DFT results

compound	symmetry	case	functional	result	observed
A-type Lu2O3	-	-	GGA-PBE	density 10.07 g/cm^3; average nearest-neighbor distance 2.242 Å; a 3.603 Å; cell parameter along the c axis 5.834 Å; d_min(Lu–any atom) 2.168 Å	Lu2O3 (Ia-3): density 9.42 g/cm³ (theoretical density)
RhCu5Al2	R-3m, No. 166	-	r²SCAN	density 7.951 g/cm^3; average nearest-neighbor distance 2.464 Å; a 4.103 Å; cell parameter along the c axis 20.39 Å; mean Rh-site bond distance (CN = 14) 2.697 Å	-
Sc2Ru2GeSi	Pmn21, No. 31	-	GGA-PBE	density 6.559 g/cm^3; average nearest-neighbor distance 2.566 Å; a 4.208 Å; b-axis length 6.677 Å; cell parameter along the c axis 7.079 Å; mean Sc-site bond distance (CN = 16) 3.100 Å	-
ZrSiO4	I-4m2	-	GGA-PBEsol	density 4.447 g/cm^3; average nearest-neighbor distance 1.832 Å; a 3.718 Å; cell parameter along the c axis 9.904 Å; mean Si-site bond distance (CN = 6) 1.835 Å	ZrSiO4 (phase not stated): density 4.56 g/cm³
LaPd2Ge2	I4/mmm, No. 139	-	r²SCAN	density 8.481 g/cm^3; average nearest-neighbor distance 2.689 Å; a 4.385 Å; cell parameter along the c axis 10.12 Å; mean Pd-site bond distance (CN = 4) 2.536 Å	a = 4.338, c = 10.063 Å (CeAl2Ga2 type)
Ru2PbSi	P21, No. 4	-	GGA-PBEsol	density 11.39 g/cm^3; average nearest-neighbor distance 2.463 Å; a 4.877 Å; b-axis length 5.065 Å; cell parameter along the c axis 5.175 Å; β (conventional cell) 94.07 °	-
RhCo2Ni	P3m1, No. 156	-	GGA-PBE	density 9.732 g/cm^3; average nearest-neighbor distance 2.492 Å; a 2.592 Å; cell parameter along the c axis 8.194 Å; mean Rh-site bond distance (CN = 12) 2.602 Å	-
HfSSe	P-6m2	-	PBE+D3(BJ)	density 7.039 g/cm^3; average nearest-neighbor distance 2.625 Å; a 3.571 Å; cell parameter along the c axis 12.37 Å; mean Hf-site bond distance (CN = 6) 2.625 Å	-
WMoP3N	Cm, No. 8	-	r²SCAN	density 8.046 g/cm^3; average nearest-neighbor distance 2.042 Å; a 10.98 Å; b-axis length 3.095 Å; cell parameter along the c axis 4.699 Å; β (conventional cell) 91.22 °	-
GeC3	P-6m2	-	PBE+D3(BJ)	density 3.379 g/cm^3; a 2.957 Å; cell parameter along the c axis 7.050 Å	-
A15 Nb3Al	Pm-3n	-	GGA-PBEsol	density 7.478 g/cm^3; average nearest-neighbor distance 2.646 Å; a 5.140 Å; mean Al-site bond distance (CN = 12) 2.873 Å	density 7.3 g/cm³ (A15), a = 5.187 Å (A15, pressed powder fired in helium)
Cd4HgSe5	Imm2, No. 44	-	GGA-PBEsol	density 6.139 g/cm^3; average nearest-neighbor distance 2.636 Å; a 4.313 Å; b-axis length 21.54 Å; cell parameter along the c axis 6.087 Å; mean Se-site bond distance (CN = 4) 2.638 Å	-
In2GaSb3	P3m1	-	r²SCAN	density 5.551 g/cm^3; average nearest-neighbor distance 2.754 Å; a 4.541 Å; cell parameter along the c axis 22.27 Å; mean Sb-site bond distance (CN = 4) 2.783 Å	-
fluorite-type PtSn2	-	-	GGA-PBEsol	density 10.67 g/cm^3; average nearest-neighbor distance 2.796 Å; a 6.457 Å; mean Sn-site bond distance (CN = 4) 2.796 Å	a = 6.432 Å (polycrystal, Guinier powder XRD)
Sr2PbGeO6	P4/mmm	-	GGA-PBEsol	density 6.926 g/cm^3; average nearest-neighbor distance 2.103 Å; a 4.061 Å; cell parameter along the c axis 8.013 Å; mean Ge-site bond distance (CN = 6) 1.958 Å	-
Mn2Ni5	Immm	-	GGA-PBE	density 8.207 g/cm^3; average nearest-neighbor distance 2.501 Å; a 2.635 Å; b-axis length 3.405 Å; cell parameter along the c axis 18.19 Å; mean Mn-site bond distance (CN = 12) 2.569 Å	-
HfSn3O8	R-3m	-	GGA-PBEsol	density 8.411 g/cm^3; average nearest-neighbor distance 2.181 Å; a 3.539 Å; cell parameter along the c axis 36.18 Å; mean Sn-site bond distance (CN = 8) 2.201 Å	-
TiWAlC	P-6m2	P-6m2 order with 0% unlike pairs	LDA	density 8.593 g/cm^3; average nearest-neighbor distance 2.261 Å; a 2.999 Å; cell parameter along the c axis 26.86 Å	-
GaAlNSb	Cm	-	GGA-PBE	density 5.081 g/cm^3; average nearest-neighbor distance 2.124 Å; a 14.78 Å; b-axis length 3.157 Å; cell parameter along the c axis 7.194 Å; β (conventional cell) 115.2 °	-
AgNaClBr	P3m1, No. 156	-	GGA-PBEsol	density 3.508 g/cm^3; average nearest-neighbor distance 2.629 Å; a 4.345 Å; cell parameter along the c axis 7.129 Å; mean Na-site bond distance (CN = 4) 2.731 Å	-
TaSTe	R3m, No. 160	-	r2SCAN+D3(BJ)	density 8.137 g/cm^3; average nearest-neighbor distance 2.576 Å; a 3.496 Å; cell parameter along the c axis 19.70 Å; mean Ta-site bond distance (CN = 3) 2.468 Å	-
Hf2MoNb2N5	I4mm	-	GGA-PBE	density 10.62 g/cm^3; average nearest-neighbor distance 2.190 Å; a 3.137 Å; cell parameter along the c axis 22.52 Å; mean Mo-site bond distance (CN = 6) 2.241 Å	-
BiNbI8	C2/m, No. 12	-	PBE+D3(BJ)	density 5.644 g/cm^3; average nearest-neighbor distance 2.846 Å; a 12.83 Å; b-axis length 8.411 Å; cell parameter along the c axis 9.429 Å; β (conventional cell) 130.4 °	-
Cd6TeS2Se3	Cm	-	GGA-PBE	density 5.489 g/cm^3; average nearest-neighbor distance 2.646 Å; a 20.38 Å; b-axis length 4.064 Å; cell parameter along the c axis 8.245 Å; β (conventional cell) 102.2 °	-
Sr2CaMoO6	Fm-3m, No. 225	-	GGA-PBEsol	density 4.864 g/cm^3; average nearest-neighbor distance 2.137 Å; a 8.223 Å; mean Sr-site bond distance (CN = 12) 2.911 Å	-
ScB5N6	Cm	-	rev-vdW-DF2	density 3.052 g/cm^3; average nearest-neighbor distance 1.510 Å; a 4.505 Å; b-axis length 7.538 Å; cell parameter along the c axis 5.914 Å; β (conventional cell) 97.42 °	-
TaNb2C3	Immm, No. 71	-	r²SCAN	density 9.947 g/cm^3; average nearest-neighbor distance 2.228 Å; a 3.164 Å; b-axis length 4.474 Å; cell parameter along the c axis 9.498 Å; mean C-site bond distance (CN = 6) 2.238 Å	-
SnCdSeTe	P4/nmm, No. 129	-	rev-vdW-DF2	density 6.568 g/cm^3; average nearest-neighbor distance 2.967 Å; a 4.266 Å; cell parameter along the c axis 12.16 Å; mean Cd-site bond distance (CN = 3) 2.985 Å	-
AuBiAsCl	R3m, No. 160	-	PBE+D3(BJ)	density 7.363 g/cm^3; average nearest-neighbor distance 2.548 Å; a 3.951 Å; cell parameter along the c axis 25.84 Å; mean Cl-site bond distance (CN = 3) 2.684 Å	-
B2 NiMn	Pm-3m, No. 221	-	GGA-PBEsol	density 7.994 g/cm^3; average nearest-neighbor distance 2.484 Å; a 2.869 Å; mean Mn-site bond distance (CN = 12) 2.612 Å	a = 2.97 Å (β, cubic, powder, precipitate isolated from aged Fe-Ni-Mn martensite, X-ray diffraction)
FeHf2NbO8	Cmm2, No. 35	-	GGA-PBEsol	density 7.489 g/cm^3; average nearest-neighbor distance 1.996 Å; a 6.688 Å; b-axis length 6.749 Å; cell parameter along the c axis 6.227 Å; mean Fe-site bond distance (CN = 6) 2.034 Å	-
Hf3TiSe8	Pmm2, No. 25	-	GGA-PBE	density 5.628 g/cm^3; average nearest-neighbor distance 2.567 Å; a 3.727 Å; b-axis length 10.53 Å; cell parameter along the c axis 9.137 Å; mean Se-site bond distance (CN = 2) 2.604 Å	-